How well do first-principles methods describe CrB-type NbB?

Debye temperature
- calculated, PBE: 751 K
- calculated, PBEsol: 769 K
- calculated, r2SCAN: 769 K
- calculated, r²SCANh: 784 K
- calculated, revPBE: 745 K
- calculated, HSE06+D3: 823 K
- calculated, vdW-DF-cx: 763 K
- calculated, B3LYP: 745 K
- calculated, LDA: 776 K
- calculated, PBE0: 795 K
- calculated, r²SCAN+D4: 776 K
- calculated, HSEsol: 803 K
- calculated, revTPSS: 777 K
- calculated, r²SCAN+D3: 780 K
- expt.: 566 K (calorimetric, traces of Nb3B2, low-temperature specific heat)

Thermal expansion at 300 K
- calculated, PBEsol, quasi-harmonic to first order: 4.9 10⁻⁶/K
- calculated, r²SCAN, quasi-harmonic to first order: 5 10⁻⁶/K
- calculated, r2SCAN: 5 10⁻⁶/K
- calculated, PBEsol, fully quasi-harmonic: 5 10⁻⁶/K
- expt.: 12.9 10⁻⁶/K (300 to 1300 K)

Superconducting temperature
- calculated, isotropic Eliashberg theory in PBEsol: 0 K
- calculated, r2SCAN: 0 K
- calculated, anisotropic Eliashberg theory in r²SCAN: 0 K
- calculated, isotropic Eliashberg theory in r²SCAN: 0 K
- calculated, anisotropic Eliashberg theory in PBEsol: 0 K
- expt.: 8.25 K (Bf)
- expt.: 8.3 K
- expt.: 8.2 K

Volume
- calculated, r²SCAN+D3(BJ): 11.27 Å³/atom
- calculated, PBE: 11.47 Å³/atom
- calculated, PET-OMat-S (machine-learned potential): 11.57 Å³/atom
- calculated, LDA: 11.05 Å³/atom
- calculated, r2SCAN: 11.42 Å³/atom
- calculated, PBEsol: 11.22 Å³/atom
- calculated, MACE-MPA-0 (machine-learned potential): 11.55 Å³/atom
- calculated, HSE06: 11.26 Å³/atom
- calculated, PBE0: 11.26 Å³/atom
- calculated, r²SCAN0: 11.25 Å³/atom
- calculated, OFR2: 11.31 Å³/atom
- calculated, rVV10: 11.62 Å³/atom
- calculated, LAK: 11.7 Å³/atom
- calculated, PBE+D3: 11.15 Å³/atom
- expt.: 11.39 Å³/atom (diffraction)

Resistivity at 300 K
- calculated, phonons alone in r²SCAN, at 300 K: 9.69 μΩ cm
- calculated, r2SCAN: 9.69 μΩ cm
- calculated, PBEsol: 8.953 μΩ cm
- expt.: 64.5 μΩ cm (rhombic)
- expt.: 65 μΩ cm (approximate)

Density
- calculated, PBEsol: 7.674 g/cm³
- calculated, BEEF-vdW: 7.5 g/cm³
- calculated, PBE: 7.51 g/cm³
- calculated, r²SCAN+rVV10: 7.58 g/cm³
- calculated, r2SCAN: 7.54 g/cm³
- expt.: 7.6 g/cm³ (orthorhombic, calculated from the unit cell)
- expt.: 7.5 g/cm³ (theoretical (X-ray) density)